First-principles data

Crystal & Symmetry & Case & Theory & Result & measured \\
\hline
C2H3AgClN & P21/m & external pressure of 6 GPa & evGW0@PBEsol & calculated smallest direct gap 5.049 eV & - \\
Sr3PCl3 & Pm-3m & on the lattice of Ca3PCl3 & hybrid DFT (HSE06) & calculated smallest direct gap 1.924 eV & - \\
In2CS & P-4m2 & - & hybrid DFT (HSE06) & calculated smallest direct gap 1.198 eV & - \\
Au3AlGa2O6 & C2/m & on the lattice of Ag3AlGa2O6 & GW (G0W0 from r²SCAN) & calculated smallest direct gap 1.611 eV & - \\
BAl3P2As2 & Pmm2 & - & SCAN+rVV10 & calculated smallest direct gap 0.953 eV & - \\
B2PAs & P-4m2 & external pressure of 4 GPa & hybrid DFT (HSE06) & calculated smallest direct gap 1.998 eV & - \\
Au2ScLuO6 & P2/m & in the unit cell of ScGaAu2O6 & HISS+SOC & calculated smallest direct gap 3.275 eV & - \\
chalcopyrite ZnSiN2 & - & ε_biax = +1% in the (001) plane & hybrid DFT (HSE06) & calculated smallest direct gap 4.714 eV & - \\
LuSbI6 & C2 & +2% (001) biaxial strain, out-of-plane dimension fixed & optB88-vdW & calculated smallest direct gap 2.412 eV & - \\
ZnCdMgO3 & P3m1 & uniaxial [1-100] strain of -1.5% & DFT-PBEsol & calculated smallest direct gap 0.497 eV & - \\
Al3BP4 & P-4m2 & - & hybrid DFT (HSE06) & calculated smallest direct gap 1.746 eV & - \\
GaAlIn2As2Sb2 & Pm & ε_biax = +1.5% in the (001) plane & hybrid DFT (HSE06) & calculated smallest direct gap 0.434 eV & - \\
CsHO & Cmc21 & - & evGW0@r²SCAN & calculated smallest direct gap 6.505 eV & - \\
ScAl3N4 & R3m & +1.5% biaxial strain in the (0001) plane, other dimensions held & TASK & calculated smallest direct gap 4.321 eV & - \\
LaO2 & C2/m & - & DD-r²SCANH & calculated smallest direct gap 6.395 eV & - \\
ordered In0.5Ga0.5N & R-3m & - & MN15-L & calculated smallest direct gap 1.287 eV & In0.5Ga0.5N (alloy, wurtzite, P63mc): band gap 1.75 eV (film, 295 K, optical absorption) \\
InCaO6I & P312 & - & B3LYP & calculated smallest direct gap 4.317 eV; shear modulus (Hill average) 45.48 GPa; Young's modulus (Hill average) 117.0 GPa; elastic constant C11 210.7 GPa; elastic constant C12 102.8 GPa; elastic constant C13 44.40 GPa & - \\
ZnGa2SiAs4 & I-42m & +2% biaxial strain in the (100) plane, other dimensions held & optB86b-vdW & calculated smallest direct gap 0.374 eV & - \\
NaBrF2 & P63/mmc & external pressure of 4 GPa & hybrid DFT (HSE06) & calculated smallest direct gap 2.920 eV & - \\
Ag2ZnO4 & I41/a & - & hybrid DFT (HSE06) & calculated smallest direct gap 2.246 eV & - \\
ScLuGe2O7 & C2 & in the unit cell of LaScGe2O7 & DFT (LDA) & calculated smallest direct gap 3.607 eV & - \\
ordered Sn0.125Si0.875 & I-42m & ε_biax = -1% in the (001) plane & HSE03 & calculated smallest direct gap 1.058 eV & - \\
ZnGeP2 & P-4m2 & - & M05 & calculated smallest direct gap 1.830 eV & ZnGeP2 (chalcopyrite, I-42d): smallest direct gap 2.37 eV (300 K, A transition, pseudodirect material) \\
VLiNaKTe4 & I-4 & - & HSEsol & calculated smallest direct gap 1.201 eV & - \\
wolframite-type MgMoO4 & P2/c & - & DD-r²SCANH & calculated smallest direct gap 4.752 eV & MgMoO4 (C2/m): optical gap 4.97 eV (the energy at which the edge's Urbach tails converge, from 100 to 500 K, by optical absorption, on a single crystal) \\
PbCsBr3 & I4/mcm & +1.6% (110) biaxial strain, out-of-plane dimension fixed & DFT (LDA) & calculated smallest direct gap 1.575 eV & - \\
SnMgLi2Se3S & P1 & - & B3LYP & calculated smallest direct gap 3.101 eV & - \\
Zn3PbS4 & P-43m & - & hybrid DFT (HSE06) & calculated smallest direct gap 2.580 eV & - \\
GaAgMg2Te4 & I-42m & uniaxially strained by +4.5% along [001], zero transverse strain & AM05 & calculated smallest direct gap 1.059 eV & - \\
KMgPCl6 & P312 & +1.2% biaxial strain in the (10-10) plane & hybrid DFT (HSE06) & calculated smallest direct gap 4.128 eV & - \\
SrScCuTe3 & Cmcm & on the lattice of BaScCuTe3 & DFT-PBEsol & calculated smallest direct gap 0.457 eV & - \\
wurtzite-derived Zn2PN3 & - & ε_biax = +1% in the (010) plane & B1WC & calculated smallest direct gap 4.732 eV & - \\